{"formula": "Gd2W3O12", "sg": "Pbcn", "xc": "r²SCAN+U with independent particles and r²SCAN+U's gap", "Abbe no.": 25.7, "spread in the absorption edge across light polarizations [eV]": 0.03, "high-frequency dielectric constant ε_∞ in the independent-particle approximation": 3.09, "absorption coefficient at 589 nm [per μm]": 0.00, "maximum theoretical power conversion efficiency (PCE) of a solar absorber layer 30 nm thick [%]": 0.0}
{"formula": "Zr6CO2", "sg": "P-31m", "xc": "r²SCAN with the coupling to phonons", "Sommerfeld constant from r2SCAN with any spin-orbit coupling correction included [mJ/(mol K²)]": 38.91}
{"formula": "alpha′-FeCo", "xc": "r²SCAN, with independent particles", "thin-film extinction coefficient (k) at λ = 365 nm": 3.60, "film RI at 365 nm": 3.09}
{"formula": "Co2FeAl", "sg": "Fm-3m", "xc": "r²SCAN, harmonic", "minimum optical phonon frequency at q = 0 (r2SCAN, imaginary given as negative) [1/cm]": 255, "r2SCAN frequency of the highest-lying Γ phonon before the LO-TO correction [1/cm]": 363, "minimum r2SCAN phonon frequency at cell-doubling zone-boundary points (negative if imaginary) [1/cm]": 174, "largest imaginary phonon frequency (r2SCAN, given as negative, 0 if none) [1/cm]": 0, "highest phonon frequency calculated with r2SCAN [1/cm]": 380, "first moment of the normalized r2SCAN phonon density of states [1/cm]": 256}
{"formula": "ordered Sc0.5In0.5N", "sg": "Pna2_1", "xc": "r²SCAN", "theoretical Kane energy at the minimum direct band gap [eV]": 0.03}
{"formula": "AuGaSe2", "sg": "I-42d", "xc": "rev-vdW-DF2", "net magnetic moment μ [μ_B/atom]": 0.00}
{"formula": "Fe3Rh(101) slab", "sg": "P4/mmm", "xc": "r²SCAN", "E_surf [J/m²]": 2.54}
{"formula": "chalcopyrite MgSiAs2", "sg": "I-42d", "xc": "HSEsol", "theoretical smallest direct band-gap energy E_g,dir [eV]": 1.68, "theoretical energy gap including spin-orbit interaction [eV]": 1.64, "crystallographic density D_x [g/cm3]": 3.66, "ΔE vs. competing phases [meV/atom]": -18, "experiment": "band gap 1.83 eV, optical gap 1.83 eV (at an unstated temperature)"}
{"formula": "La3ScO6", "sg": "R-3", "xc": "r²SCAN+rVV10", "formation energy from the elements [eV per atom]": -3.77}
{"formula": "InGa2AlO6", "sg": "C2/c", "xc": "Boltzmann equation in the hybrid HSE06", "coherence fraction κ_C/κ_L at 300 K (HSE06, BTE) [%]": 3.02, "lattice thermal conductivity anisotropy ratio κ_max/κ_min at 300 K (BTE, HSE06)": 1.61, "lattice contribution to the thermal conductivity at 300 K, minimized over direction (Boltzmann equation, HSE06 hybrid functional) [W m-1 K-1]": 9.82, "mean fractional phonon linewidth ⟨Γ/ω⟩ at T = 300 K from HSE06 [%]": 1.2, "average lattice thermal conductivity at 300 K (HSE06) [W m-1 K-1]": 12.35}
{"formula": "SnNbO4(401) slab", "sg": "Cm", "xc": "r²SCAN", "E_surf [J/m²]": 0.72}
{"formula": "Mg3CdTe4", "sg": "P-4m2", "case": "(100) surface", "xc": "r²SCAN+rVV10", "E_surf [J/m²]": 0.45}
{"formula": "Ca3Ni4Si4(114) slab", "sg": "Immm", "case": "spin-restricted", "xc": "GGA-PBEsol", "E_surf [J/m²]": 1.25}
{"formula": "AgGaO2", "sg": "Pna21", "xc": "HSE", "net magnetic moment μ [μ_B/atom]": 0.00}
{"formula": "Sr5Sn2P6", "sg": "Pbam", "case": "(100) surface, another cut", "xc": "r²SCAN+rVV10", "remark": "may be polar", "E_surf [J/m²]": 0.82}
{"formula": "ErGeH", "sg": "Cmcm", "xc": "r²SCAN+rVV10", "bulk modulus B [GPa]": 94}
{"formula": "YAu3Ga2", "sg": "C2/m", "xc": "Meep, on r²SCAN", "wire-grid polarizer extinction ratio at 365 nm [dB]": 23.7, "WGP transmittance at 365 nm [%]": 66}
{"formula": "SrBi2O6", "sg": "P-31m", "xc": "PBEsol, with HSE06's band energies", "weighted electron mobility μ(m*_DOS/m_e)^(3/2) [cm² V⁻¹ s⁻¹]": 21, "μ_e along c [cm² V⁻¹ s⁻¹]": 51}
{"formula": "BaHfN2", "sg": "P4/nmm", "xc": "PBEsol, with HSE06's band energies", "hole transport lifetime τ_tr [fs]": 15, "μ_h along c (tetragonal, trigonal or hexagonal) [cm² V⁻¹ s⁻¹]": 13, "μ_h (best axis, full matrix elements) [cm² V⁻¹ s⁻¹]": 52, "abs(S) at n_h = 10¹⁸ cm⁻³ (same model) [μV K⁻¹]": 470, "density of states effective mass m*_d of holes from HSE06 bands [m0]": 0.94, "ab-plane electron mobility μ_e for tetragonal, trigonal or hexagonal symmetry [cm² V⁻¹ s⁻¹]": 130}
{"formula": "wurtzite-derived Mg2SbN3", "sg": "Cmc2_1", "xc": "r²SCAN", "maximum directional lattice thermal conductivity at 300 K from the Boltzmann transport equation with r2SCAN [W m-1 K-1]": 47.82, "κ_L(isotopically pure)/κ_L(natural) − 1 (r2SCAN, 300 K) [%]": 3.6}
{"formula": "V2ReC", "sg": "P6_3/mmc", "xc": "r²SCAN", "formation energy from the elements [eV per atom]": -0.40}
{"formula": "ilmenite NiTiO3", "xc": "HSE06, on the structure from r²SCAN+U, of the electrons alone, at long wavelengths", "birefringence magnitude": 0.151, "n": 2.269}
{"formula": "SrFe4Sb12", "sg": "Im-3", "case": "spin-restricted", "xc": "r²SCAN", "elastic shear modulus [GPa]": 52, "Young's modulus [GPa]": 131}
{"formula": "Cu3Si", "sg": "P6_3/mmc", "xc": "Meep, on r²SCAN", "wire-grid polarizer extinction ratio at 365 nm [dB]": 26.8, "WGP transmittance at 365 nm [%]": 67}
{"formula": "Sr4BiAsO", "sg": "I4mm", "xc": "Boltzmann equation in r²SCAN+rVV10", "off-diagonal fraction κ_OD/κ_L at 300 K (BTE, r2SCAN) [%]": 6.27, "κ_L anisotropy (max/min) at 300 K from the r²SCAN phonon BTE": 1.36, "lowest directional κ_L at 300 K (r2SCAN, phonon BTE) [W m-1 K-1]": 1.53, "r2SCAN BTE mode-averaged phonon linewidth normalized by frequency at 300 K [%]": 2.90, "direction-averaged lattice thermal conductivity κ_L at 300 K from dispersion-corrected r2SCAN [W m-1 K-1]": 1.9}
{"formula": "Cd3SbCl3", "sg": "Pm", "xc": "HSE", "theoretical energy band gap [eV]": 1.44}
{"formula": "PbCu2O2", "sg": "C2/c", "xc": "HSE", "theoretical energy band gap [eV]": 1.49, "experiment": "band gap 1.7 eV (powder, optical measurement)"}
{"formula": "ScIn3S6", "sg": "I41/amd", "case": "temperature: 300", "xc": "Boltzmann equation in r²SCAN", "BTE-calculated mean phonon thermal conductivity κ_ph at 300 K using the r²SCAN functional [W m-1 K-1]": 2.24, "lattice thermal conductivity along the least conductive direction at 300 K (r2SCAN) [W m-1 K-1]": 2.23, "lattice thermal conductivity anisotropy κ_max/κ_min at 300 K (r2SCAN)": 1.02, "mean phonon Γ/ω (r2SCAN, 300 K) [%]": 2.7, "off-diagonal fraction κ_OD/κ_L at 300 K (BTE, r2SCAN) [%]": 13.24}
{"formula": "Pd4AuBi", "sg": "C2/m", "xc": "DFT-LDA", "formation energy from the elements [eV per atom]": -0.18}
{"formula": "ordered Mg0.5Hg0.5Ag", "sg": "I-4m2", "xc": "r²SCAN", "net magnetic moment μ [μ_B/atom]": 0.00}
{"formula": "FeSbO4", "sg": "Cmmm", "xc": "r²SCAN+U", "highest magnetic moment on any atom [Bohr magnetons]": 4.03, "saturation magnetization [T]": 0.00, "energy gain of the FM state over the most stable alternative spin configuration [meV per magnetic atom]": -30}
{"formula": "Au2TeS", "sg": "Cm", "xc": "r²SCAN+D4", "elastic shear modulus [GPa]": 12, "Young's modulus [GPa]": 31}